As measured, MgO (Fm-3m) has a band gap of 7.8 eV. MgO (magnesium oxide) was studied in LC-ωPBE, where its calculated lowest direct bandgap equals 12.32 eV.

the V-Ir compound V5Ir in Cmmm was studied in DFT (PBEsol), where its DOS within ~0.2 eV of E_F equals 0.648 states/eV per atom, its Voigt–Reuss–Hill shear modulus equals 102.8 GPa, its Hill-averaged Young's modulus equals 270.0 GPa, its Poisson's ratio (Voigt–Reuss–Hill average) equals 0.313, its polycrystalline longitudinal sound velocity equals 6.290 km s⁻¹ and its shear sound speed (polycrystalline) equals 3.281 km s⁻¹.

PbSn5Se6 (lead tin selenide) in C2/m was studied in TPSS (remark: doubtful: it includes the strain energy of another functional's geometry), where its E_f equals -0.5 eV/atom.

Within SevenNet-l3i5 (machine-learned potential), K2SeCl4 in I4/mmm is found to have a frequency of the lowest Γ-point optical mode (negative values denote imaginary frequencies) of 46.27 cm^-1.

Experimentally, unstrained AlN (P63mc) has a volume of 10.43 Å³/atom (diffraction). Within DFT (r2SCAN), zinc-blende AlN ((001) biaxial strain, ε = +3%) is found to have a volume of 11 Å³/atom.

Within r2SCAN+rVV10, CaMnF6 in R-3m is found to have a directionally averaged hole effective mass (harmonic mean) of 3.993 m0 and a highest spin magnetic moment among all atomic sites of 2.556 Bohr magnetons.

AuCrO2 (gold chromium oxide) in P63/mmc was studied in DFT (r2SCAN) (remark: not the ground state), where its frequency of the lowest Γ-point optical mode (negative values denote imaginary frequencies) equals 55.21 cm^-1.

Within r2SCANh, SrCa2I6 in P-6 (remark: doubtful: it includes the strain energy of another functional's geometry) is found to have an energy of mixing ΔE_mix (reference states: SrI2 and CaI2, both in space group P-62m) of -1.922 meV/atom.

Within PET-OMat-S (machine-learned potential), NaLi3Sr2S4 (sodium lithium strontium sulfide) in Cm is found to have a volume of 22 Å³/atom.

Within hybrid DFT (HSE06), CaHOF in R3m (+0.8% biaxial strain in the (0001) plane) (remark: without LO-TO splitting) is found to have a highest Γ-point phonon frequency of 3726 cm^-1.

Within rev-vdW-DF2, Al2GaAs3 (aluminum gallium arsenide) in R3 is found to have a directionally averaged hole effective mass (harmonic mean) of 0.207 m0.

the Fe-Pd compound FePd7 in Fm-3m was studied in hybrid DFT (HSE06), where its calculated bandgap equals 0.0 eV.